{"formula": "La3Al3N2O6", "sg": "Cm", "case": "+1.5% uniaxial strain along [010]", "xc": "DFT (PBEsol)", "cell volume per atom [Å3/atom]": 15.0}
{"formula": "GeS", "sg": "R3m", "xc": "PET-OMAD-S (machine-learned potential)", "cell volume per atom [Å3/atom]": 19.5, "expt.": "GeS (Pnma): volume 20.48 Å³/atom (diffraction)"}
{"formula": "SrSi₂", "sg": "P3̄m1, no. 164", "case": "keeping the CaSi₂ lattice", "xc": "rSCAN", "computed electronic band gap [eV]": 0.00, "expt.": "unstrained SrSi2 (SrSi2 type, P4332): band gap 0.04 eV (thermal gap from carrier density at 180-300 K, Hall carrier density)"}
{"formula": "IrPd₂NiGe₂", "sg": "P4̄m2, no. 115", "case": "-2.4% [100] uniaxial strain", "xc": "MACE-MPA-0 (machine-learned potential)", "energy relative to the unstrained structure [meV/atom]": 1.283, "tension-positive uniaxial stress [GPa]": -1.045}